Computed values

formula	symmetry	system	theory	remark	result	experiment
Zn4HgTe5	I-4m2, tetragonal	8 GPa	HSE	without LO-TO splitting	highest Γ-point phonon frequency 226 1/cm	-
ZrNi3	Fmmm	-	GGA-PBEsol	-	mean atomic volume 12.7 A^3/atom	ZrNi3 (P63/mmc): volume 13.27 Å³/atom (diffraction)